Calculated properties

Zn6S2Te3Se (P1) | LDA (remark: doubtful: it includes the strain energy of another functional's geometry) | E_form -0.60 eV/atom
AlGaSb2O8 (P2), under biaxial strain of +0.5% in the (001) plane | r2SCAN | total (electronic + ionic) dielectric constant 11.7
SnPb3STeSe2 (Pmm2), uniaxial strain ε = +1% along [100] | r2SCAN | maximum distance from Se to its first-shell neighbors 3.307 angstrom | average lateral strain -0.351 %
magnesium copper gallium selenide Mg2CuGaSe4 (I-42m), uniaxial strain ε = +1.6% along [110] | PET-OMat-S (machine-learned potential) | cell volume per atom 24.8 Å³/atom
Ge11Si5 (P3m1) | HSE06 | theoretical lowest direct bandgap 0.887 eV
iron cobalt tin silicide FeCoSn3Si (C2) | PBEsol | Poisson's ratio νH in the Hill approximation 0.266 | polycrystalline P-wave velocity 4.970 km/s | polycrystalline transverse sound velocity 2.806 km/s | Debye characteristic temperature from elastic data 365.8 K
gold selenide Au5Se (P-62m) | r2SCAN | E_form 0.16 eV/atom
KAu2PSe4 (I222) | BEEF-vdW | cell volume per atom 30.3 Å³/atom
rubidium tin zinc telluride Rb2SnZn2Te4 (C2/m) | PET-MAD-S 1.6 (machine-learned potential) | polycrystalline shear modulus in the Voigt-Reuss-Hill approximation 12.94 GPa | E_Hill 32.16 GPa | Poisson's ratio νH in the Hill approximation 0.243 | polycrystalline P-wave velocity 2.755 km/s | polycrystalline transverse sound velocity 1.606 km/s | Debye characteristic temperature from elastic data 163.3 K
RbInSe (P21/m) | HSE06 | theoretical band-gap energy 0.37 eV
Ba2TeCl2 (P-3m1) | r2SCAN | cell volume per atom 37.3 Å³/atom
calcium zinc selenide Ca4ZnSe5 (R-3m) | MACE-MPA-0 (machine-learned potential) | E_form -1.68 eV/atom
rock-salt GaP (Fm-3m) | PET-OMAD-S (machine-learned potential) (remark: without LO-TO splitting) | highest phonon wavenumber at q = 0 (without LO–TO splitting) 140 1/cm [observed: GaP (zinc blende, F-43m): highest zone-centre phonon = 367 cm⁻¹ (Raman spectroscopy)]
Ca3SiO (Imma), +2% biaxial strain in (001), no Poisson relaxation | HSE06 | mean nearest-neighbour (NN) spacing 2.534 angstrom | shortest bond length from Ca to its first coordination sphere 2.384 angstrom | maximum distance from Ca to its first-shell neighbors 2.410 angstrom
intermetallic MnFe2In (Fm-3m) | MS-B86bl (remark: not the ground state) | theoretical band-gap energy 0.00 eV
magnesium lutetium oxide MgLu3O (Pm-3m), under biaxial strain of +2% in the (111) plane | HSE06 | theoretical band-gap energy 0.00 eV
MgCd3S3Se (P3m1), at 2 GPa | HSE06 | frequency of the lowest Γ-point optical mode (negative values denote imaginary frequencies) 32.05 1/cm
intermetallic IrRu7 (Fm-3m) | PBEsol | cell volume per atom 13.4 Å³/atom
NaCaYF6 (P3) | PET-MAD-S 1.6 (machine-learned potential) | E_form -4.13 eV/atom
manganese gallium germanide MnGaGe (P4/nmm), under biaxial strain of -3.6% in the (100) plane | PBEsol+DMFT | theoretical band-gap energy 0.00 eV
intermetallic Ta2VMoGa2 (P-4m2) | PBEsol+DMFT | largest local d moment surviving at long times in the paramagnet 0.112 μ_B | maximum equal-time d-shell moment 1.799 μ_B | quasiparticle mass enhancement factor m*/mb 1.083
Cu3AsS4 (P-43m) | SCAN (remark: doubtful: it includes the strain energy of another functional's geometry) | E_form -0.29 eV/atom [observed: Cu3AsS4 (enargite, Pmn21): formation enthalpy = -179 kJ/mol (298.15 K)]
β-barium hexafluorozirconate, under biaxial strain of +1.5% in the (001) plane | GW (G0W0@HSE06) | theoretical band-gap energy 11.06 eV
intermetallic LuCuCd (P63/mmc) | optB88-vdW | cell volume per atom 20.0 Å³/atom
ZrNbMo4 (P-3m1) | HSEsol | frequency of the lowest Γ-point optical mode (negative values denote imaginary frequencies) 164.0 1/cm
In2Al3As3Sb2 (R3m) | LDA (remark: doubtful: it includes the strain energy of another functional's geometry) | E_form -0.20 eV/atom
In3Ga3SSe5 (Cm) | r2SCAN+D3(BJ) | E_form -0.67 eV/atom
In2GaTe2Se (P-3m1) | LDA | cell volume per atom 25.1 Å³/atom
CaCoGeSi2 (I4mm) | mBEEF | electronic DOS in a window of about ±0.2 eV centered on the Fermi energy 0.386 states/eV per atom
MgSiO3 post-perovskite (Cmcm), +1% uniaxial strain along [010] | SCAN+rVV10 | E_strained − E_unstrained 0.928 meV atom⁻¹ | uniaxial stress σ (positive in tension) 4.186 GPa
CaClI (C2/m), external pressure of 2 GPa | PBE0 | theoretical band-gap energy 6.07 eV
scheelite-type scandium vanadate, under biaxial strain of -1% in the (110) plane | r2SCAN | total (electronic + ionic) dielectric constant 21.9